compound & symmetry & functional & remark & atomic volume [A^3/atom] & measured \\
\hline
antiperovskite Ca3SnO & Pm-3m & MACE-MPA-0 (machine-learned potential) & - & 23 & volume = 22.59 Å³/atom (diffraction) \\
half-Heusler CoTiAs & F$\bar{4}$3m & r2SCAN+rVV10 & - & 14 & - \\
ordered In$_{0.5}$Ga$_{0.5}$Sb & C2 & PET-OMAD-S (machine-learned potential) & - & 32 & - \\
demicheleite-(Cl) (bismuth sulfochloride) & Pnma & PET-MAD-S 1.6+D3(BJ) (machine-learned potential) & - & 26 & volume = 25.33 Å³/atom (diffraction) \\
SnGeSe4 & P2/m & PBE+D3(BJ) & - & 24 & - \\
Li2TaNbO6 & C2 & GGA-PBEsol & - & 12 & - \\
Bi$_{2}$Ni$_{2}$TiMg & R3m & GGA-PBEsol & - & 19 & - \\
ordered Cd$_{0.6}$Hg$_{0.4}$S$_{0.8}$Se$_{0.2}$ & R3m & MACE-MPA-0+D3(BJ) (machine-learned potential) & - & 26 & - \\
zinc oxide & P4$_{2}$/mnm & PBEsol+D3(BJ) & - & 12 & ZnO (P63mc): volume = 11.80 Å³/atom (diffraction) \\
ordered Si$_{0.25}$Ge$_{0.75}$C & P$\bar{4}$3m & r²SCAN & - & 12 & - \\
ordered CuGa$_{0.5}$Al$_{0.5}$O$_{2}$ & P$\bar{3}$m1 & MACE-MPA-0 (machine-learned potential) & - & 11 & - \\
AlIn2GaN4 & P-42m & PET-OMat-S (machine-learned potential) & - & 13 & - \\
Sc$_{2}$MgN$_{2}$F$_{2}$ & F$\bar{4}$3m & SevenNet-0 (machine-learned potential) & - & 14 & - \\
SrCaAsH & Pmmm & GGA-PBE & - & 25 & - \\
Mg$_{2}$Li & P6$_{3}$/mmc & PBE+D3(BJ) & - & 20 & - \\
ordered Cd$_{0.5}$Hg$_{0.5}$S$_{0.5}$Se$_{0.5}$ & P3m1 & Stillinger-Weber (force field) & - & 26 & - \\
AlBN2 & Pmc21 & GGA-PBEsol & - & 8 & - \\
ordered Hf$_{0.5}$Ti$_{0.5}$O$_{2}$ & P2$_{1}$ & GGA-PBEsol & - & 10 & - \\
PtSnS$_{2}$Se$_{2}$ & Pm & LDA & doubtful: it relaxed to a cell whose proportions differ from the given one's by over 8% & 20 & - \\
PbCdPt & F$\bar{4}$3m & MACE-MPA-0 (machine-learned potential) & - & 24 & - \\
ordered Ge$_{1.5}$Sn$_{1.5}$N$_{4}$ & P$\bar{6}$ & r²SCAN & - & 14 & - \\
VTaN$_{2}$ & P3m1 & GGA-PBEsol & - & 12 & - \\
ordered In$_{0.5}$Sc$_{0.25}$Al$_{0.25}$N & Cm & GGA-PBEsol & - & 14 & - \\
ZnTe & F-43m & GGA-PBE & - & 29 & volume = 28.08 Å³/atom (diffraction) \\
ordered Sn$_{0.5}$Si$_{0.25}$Ge$_{0.25}$O$_{2}$ & I$\bar{4}$ & rigid-ion Morse (force field) & - & 10 & - \\
ordered KBr$_{0.5}$Cl$_{0.5}$ & P4/mmm & GGA-PBEsol & - & 28 & - \\
Re3N & P-6m2 & r²SCAN & - & 12 & - \\
MnCu5 & P2/m & SevenNet-0 (machine-learned potential) & - & 12 & - \\
beta-lead(II) oxide & Pbcm & r2SCAN+rVV10 & - & 19 & volume = 19.08 Å³/atom (diffraction) \\
Ag$_{3}$Ca$_{3}$As$_{2}$P & P$\bar{6}$ & PET-MAD-S 1.6 (machine-learned potential) & - & 21 & - \\
rutile HfO2 & P42/mnm & MACE-MPA-0+D3(BJ) (machine-learned potential) & - & 13 & HfO2 (P21/c): volume = 11.53 Å³/atom (diffraction) \\
Mg$_{4}$Sb$_{2}$O & I4/mmm & MACE-MPA-0 (machine-learned potential) & - & 19 & - \\